DFT results

[GGA-PBE] CeCuGeH (space group P-3m1, no. 164), in the CeCuSnH lattice: nearest-neighbor distance averaged over all atoms = 2.195 angstrom, mean distance d_avg of the 4 nearest atoms from the Ge site = 2.626 angstrom
[GGA-PBE] Y3Al5N8 (space group Cm): theoretical lowest direct bandgap = 2.542 eV
[r2SCAN meta-GGA] YGaO3 (space group R32, no. 155), R32 ordered phase, 57% dissimilar pairs: formation energy per atom = -2.82 eV/atom
[r2SCAN+rVV10] Nb4AsP3 (space group C2, no. 5): D(E) averaged from about 0.4 eV below to about 0.4 eV above E_F = 0.238 states/eV per atom
[HSE06@PBE] Li2TaNbO6 (space group R-3, no. 148), uniaxial strain ε = +3% along [11-20]: theoretical lowest direct bandgap = 4.808 eV
[GGA-PBEsol] Sr2MoO4 (space group I4/mmm), on the lattice of Sr2MnO4: nearest-neighbor distance averaged over all atoms = 2.055 angstrom, mean distance d_avg of the 6 nearest atoms from the Mo site = 1.939 angstrom
[PBE+D3(BJ)] TaAs2 (space group I4/mmm, no. 139) (remark: doubtful): avg. Fermi velocity v_F = 8.995 10⁵ m/s
[GGA-PBE] PtPdSi (space group F-43m): atomic volume = 15.8 Å^3/atom
[GGA-PBEsol] Na3N (space group P6_3/mmc, no. 194) (remark: doubtful: the cell is unstable against strain in DFT): bulk modulus B_0 = 34 GPa
[rev-vdW-DF2] PtWSe4 (space group P2/m, no. 10): ρ = 8.920 g/cm3, nearest-neighbor distance averaged over all atoms = 2.542 angstrom, unit cell dimension a = 5.552 angstrom, length of lattice vector b = 3.546 angstrom, unit cell dimension c = 6.574 angstrom, conventional-cell β = 91.81 °
[GGA-PBEsol] MgZnO2 (space group P4/mmm, no. 123), biaxially strained by +3% in the (001) plane: theoretical lowest direct bandgap = 2.514 eV [observed: MgZnO2 (alloy, P63mc): band gap = 4.5 eV (film)]
[r2SCAN meta-GGA] Mg4GeSiO8 (space group P3m1, no. 156), uniaxial strain ε = +0.8% along [0001]: unit cell dimension a = 5.944 angstrom, unit cell dimension c = 4.894 angstrom, ρ = 3.615 g/cm3, nearest-neighbor distance averaged over all atoms = 1.805 angstrom, smallest first-neighbour distance of silicon = 1.629 angstrom, distance from Si to its farthest first-shell neighbor = 1.657 angstrom
[Tersoff (force field)] wurtzite GaAs (space group P63mc), -0.8% uniaxial strain along [1-100]: atomic volume = 22.5 Å^3/atom [observed: unstrained GaAs (F-43m): volume = 22.59 Å³/atom (diffraction)]
[GGA-PBE] rock-salt RbCl (space group Fm-3m): ρ = 2.675 g/cm3, nearest-neighbor distance averaged over all atoms = 3.348 angstrom, unit cell dimension a = 6.696 angstrom, mean distance d_avg of the 6 nearest atoms from the Rb site = 3.348 angstrom [observed: density = 2.76 g/cm³ (NaCl type), a = 6.54 Å (rock salt, 298 K)]
[r2SCAN meta-GGA] LaBiAl2O6 (space group P4_2/mcm, no. 132), biaxially strained by -3% in the (001) plane: unit cell dimension a = 5.162 angstrom, unit cell dimension c = 7.831 angstrom, ρ = 7.922 g/cm3, nearest-neighbor distance averaged over all atoms = 1.998 angstrom, smallest first-neighbour distance of bismuth = 2.481 angstrom, distance from Bi to its farthest first-shell neighbor = 2.888 angstrom
[GGA-PBE] Ba2CaHf3O9 (space group Amm2, no. 38), uniaxial strain ε = -1.2% along [100]: theoretical band gap = 3.69 eV